First-principles data

With PET-MAD-S 1.6 (machine-learned potential), we obtain for orthorhombic PtPdSi2 in Pmn2_1 a volume per atom of 14.9 Å³ per atom. Calculations on rhombohedral NaSn2As2 in R-3m with PBEsol yield a volume per atom of 25.5 Å³ per atom. In experiments on it, the volume is 25.55 Å³/atom (diffraction).